DFT results

crystal; space group; case; lab value; method; remark; result
(10-10) Ru surface; -; 7.0 Å film; -; SevenNet-l3i5 (machine-learned potential); -; surface energy 3.0 J m-2
(0001) hexagonal close-packed Mg surface; -; 12.8 Å film; work function 3.86 eV (hcp, (0001) face); rSCAN; -; WF 3.8 eV
rutile GeO2; P42/mnm; (100) surface, 4.5 Å film; bulk GeO2 (rutile, P42/mnm): band gap 4.68 eV; hybrid DFT (HSE06); -; calculated bandgap 4.1 eV
Cu3AsS4; Pmn21; Pd replacing Cu (site 1 of 2), 1 in 12; -; r2SCAN+rVV10; -; calculated E_gap (HOMO-LUMO) 0.000 eV
HfSnSe2S2; -; 2D slab; -; DFT-PBE; -; calculated bandgap 0.0 eV
Ga4CO4; Cmc21; -; -; DFT-PBEsol; -; volume per atom 14 A^3/atom
SiGe; P1; neutral antisite Ge on the Si sublattice (site 2 of 6), 36-atom cell; Si0.5Ge0.5 (alloy, amorphous): optical gap 1.43 eV (film, hydrogenated a-Si,Ge:H, about 50 at.% Ge, magnetron sputtered, Tauc plot); PBE0@PBE; -; "calculated widest band gap in the vicinity of the Fermi level 1.615 eV; calculated E_gap (HOMO-LUMO) 1.615 eV"
(10-10) C14 TaCo2 surface; P63/mmc; 12.2 Å film; -; DFT (r2SCAN); -; electronic density of states near the Fermi level (within about 0.2 eV) 1.250 states/eV per atom
(10-10) TaW2N3 surface; P-62c; 13.0 Å film; -; DFT-PBE; -; WF 4.4 eV
Ga2Al2As3Sb; R3m; -; -; DFT (r2SCAN); -; calculated E_gap (HOMO-LUMO) 0.045 eV
Y2Sc2InN5; C2/m; C replacing N (next to 2 In, 1 Sc and 3 Y), 1 in 15; -; r2SCAN+D3(BJ); doubtful; calculated widest band gap in the vicinity of the Fermi level 0.469 eV
Sb2SSeTe; R3m; sheet, 3 layers; -; PBE+D3(BJ); -; cleavage energy 0.6 J m-2
(11-20) KYF4 surface; R-3m; 8.1 Å film; -; DFT-PBEsol; -; valence band maximum below the vacuum level 7.7 eV
BaZrO2; R3m; -; -; DFT-PBE; doubtful: the gap is so narrow that the bands may be crossed or inverted; calculated lowest direct band-gap energy E_dir 0.275 eV
Pt2Al3; P-3m1; neutral Al vacancy (6-fold site), 45-atom cell; -; DFT (r2SCAN); -; "mean radial shift ⟨Δr⟩ of the defect's first neighbours (negative if inward) 0.001 Å; maximum host-atom displacement 0.064 Å"
ScGe2SbTe5; P3m1; neutral Sb vacancy, 36-atom cell, from the pure elements; -; PET-OMAD-S (machine-learned potential); doubtful: it includes the strain energy of another functional's geometry; ΔEf 1.1 eV
NiSi; -; (100) slab, about 8 Å thick, with Ge for the outermost Si; -; DFT (LDA); -; electronic density of states near the Fermi level (within about 0.2 eV) 0.577 states/eV per atom
TaNbAsP; Imm2; -; -; PET-MAD-S 1.6 (machine-learned potential); -; lowest optical-branch frequency at the BZ center (negative for an imaginary mode) 140.8 cm⁻¹
Ta4SiC3; Pm-3m; -; -; MACE-MPA-0 (machine-learned potential); -; θD from the mean sound velocity 540.0 K
(100) TaWGe2Si2 surface; C2/m; 4.1 Å film; -; DFT (r2SCAN); doubtful: it includes the strain energy of another functional's geometry; surface energy 1.7 J m-2
(010) TiVCo2Si2 surface; P21/m; 7.3 Å film; -; DFT-PBEsol; doubtful: it includes the strain energy of another functional's geometry; surface energy 3.1 J m-2
In4Al3GaSb8; I-4m2; -; -; DFT-PBEsol; -; "density ρ 5.178 g/cm^3; avg. NN distance rNN 2.711 Å; lattice parameter a 8.951 Å; lattice constant c 12.68 Å; avg. distance from Al to its 4 NNs 2.686 Å; avg. distance from Ga to its 4 NNs 2.677 Å"
SrAl2Si2; P-3m1; (11-20) surface, 8.4 Å film; -; DFT-PBEsol; -; surface energy 0.9 J m-2
(11-20) BeZnSTe surface; R3m; 7.8 Å film; -; HSE06@PBE; -; calculated lowest direct band-gap energy E_dir 2.891 eV
NaAgCl2; P4/mmm; -; -; DFT-PBEsol; -; lowest optical-branch frequency at the BZ center (negative for an imaginary mode) 49.63 cm⁻¹
Cs2PdI2F4; C2/m; -; -; DFT-PBE; -; enthalpy of formation -1.7 eV atom⁻¹
(11-20) Sn2CGe surface; P3m1; 7.9 Å film; -; DFT (LDA); -; surface energy 0.6 J m-2
Ge2N2O; Cm; neutral O vacancy, 30-atom cell; -; DFT-PBE; -; "mean radial shift ⟨Δr⟩ of the defect's first neighbours (negative if inward) -0.265 Å; maximum host-atom displacement 0.294 Å"
AuCuAl2; P21/m; -; -; DFT-PBEsol; -; separation of the closest pair of atoms 2.436 Å
orthorhombic CrVO4; Cmcm; -; band gap 2.62 eV (orthorhombic CrVO4-type (phase III), powder, 300 K, optical absorption); PBE0; doubtful; calculated widest band gap in the vicinity of the Fermi level 3.876 eV
SrF2; -; (111) slab, about 10 Å thick, with Cl for the outermost F; -; DFT-PBEsol; -; calculated lowest direct band-gap energy E_dir 5.341 eV
SrZn2Si2; Imm2; (010) surface, 8.9 Å film; -; DFT-PBEsol; -; surface energy 0.9 J m-2